Computed values

PBEsol run on SnHgZnTe3 (space group Cm) finished: effective mass of electrons = 0.32 mₑ
rev-vdW-DF2 run on HfTaNbC3 (space group P3m1), -2% uniaxial strain along [0001] finished: average volume per atom = 11.3 A^3/atom
r²SCAN run on SiGe2N4 (space group P21/m), +0.5% biaxial strain in the (001) plane finished: distance from nitrogen to the furthest atom in its first coordination sphere = 1.856 Å, perpendicular strain ε⊥ along the (001) normal = -0.379 %
PBE run on zinc-blende GaN, +2.25% uniaxial strain along [001] (remark: without LO-TO splitting) finished: ω_max(Γ) = 511 1/cm; vs expt.: unstrained GaN (F-43m): highest zone-centre phonon 552 cm⁻¹
LAK run on BiSe (space group Fm-3m) finished: near-Fermi-level density of states (DOS, window half-width ≈ 0.2 eV) = 0.842 states/eV per atom, mean Fermi velocity ⟨vF⟩ = 9.262 10⁵ m/s
revPBE run on Ba2CoTaO6 (space group P4/mmm) finished: net magnetization = 0.32 μB per atom
HSE06@PBE run on berlinite AlPO4, +6.75% shear strain between [0001] and [11-20] finished: calculated energy gap = 7.32 eV; vs expt.: unstrained AlPO4 (phase not stated): optical gap 8.1 eV
PBE+D3(BJ) run on AuScCl4 (space group C2/m), at 6 GPa finished: lattice parameter a = 10.97 Å, b-axis length = 3.623 Å, unit-cell edge length c = 6.373 Å, density = 5.113 g/cc, average nearest-neighbor distance ⟨dNN⟩ = 2.493 Å, shortest Cl nearest-neighbour distance = 2.465 Å
PBEsol run on Ta4WN4Cl4 (space group P3m1) finished: near-Fermi-level density of states (DOS, window half-width ≈ 0.4 eV) = 0.521 states/eV per atom
LDA run on body-centered cubic Au (remark: doubtful) finished: density = 19.70 g/cc, average nearest-neighbor distance ⟨dNN⟩ = 2.784 Å, ⟨dNN⟩ (Au site, 8-fold coordination) = 2.784 Å; vs expt.: Au (fc cubic, Fm-3m): density 19.3 g/cm³ (293 K)
LDA run on ordered Sn0.25Si0.75O2 (space group R3m) finished: reciprocal of the direction-averaged inverse hole effective mass = 2.132 mₑ
PET-OMAD-S+D3(BJ) (machine-learned potential) run on ordered In0.5Ga0.5Se (space group P-3m1), +1.2% biaxial strain in the (0001) plane finished: wavenumber of the lowest-lying optical phonon at the Brillouin zone centre (negative if imaginary) = 22.21 1/cm
r²SCAN run on wurtzite GaSb (space group P63mc), -1.2% uniaxial strain along [11-20] finished: wavenumber of the lowest-lying optical phonon at the Brillouin zone centre (negative if imaginary) = 42.63 1/cm
LAK run on Ir3Ge7 (space group Im-3m), +1% uniaxial strain along [001] finished: near-Fermi-level density of states (DOS, window half-width ≈ 0.4 eV) = 0.134 states/eV per atom
LDA run on Ag7Cd (space group Cmmm), +1% biaxial strain in the (010) plane (remark: doubtful) finished: E_strained − E_unstrained = 1.205 meV per atom
LDA run on CuMgAlAs2 (space group Pmmm) finished: formation enthalpy = 0.03 eV per atom
PBE run on Pb2ZrTiO6 (space group P4/mmm), started as P4/mmm finished: calculated energy gap = 1.69 eV
PBE run on NbIrGe (space group Pnma), +1.5% biaxial strain in the (001) plane, other dimensions held finished: average nearest-neighbor distance ⟨dNN⟩ = 2.570 Å, shortest Ge nearest-neighbour distance = 2.488 Å, distance from germanium to the furthest atom in its first coordination sphere = 2.862 Å
PBEsol run on La2CoHfO6 (space group Fm-3m), on the lattice of La2CoTiO6 finished: near-Fermi-level density of states (DOS, window half-width ≈ 0.2 eV) = 0.287 states/eV per atom, spin polarisation of the electronic states near the Fermi level = 83.52 %, maximum site-projected spin moment = 0.831 μ_B
PBE run on Li2CuMn3O8 (space group R-3m) (remark: doubtful) finished: formation enthalpy = -1.67 eV per atom
PBE run on FeNiO3 (space group R-3), -1% biaxial strain in the (10-10) plane finished: near-Fermi-level density of states (DOS, window half-width ≈ 0.2 eV) = 0.605 states/eV per atom, maximum site-projected spin moment = 1.270 μ_B, E_strained − E_unstrained = 2.018 meV per atom, average in-plane stress (tensile positive) = -3.345 GPa
PET-OMat-S (machine-learned potential) run on ordered Hf0.5Zr0.5N (space group C2/m) finished: average volume per atom = 11.9 A^3/atom
PBEsol run on ordered Na0.75Li0.25I (space group R-3m) finished: calculated energy gap = 3.53 eV
r²SCAN run on ScP2S4I (space group P4/mmm) finished: average volume per atom = 24.4 A^3/atom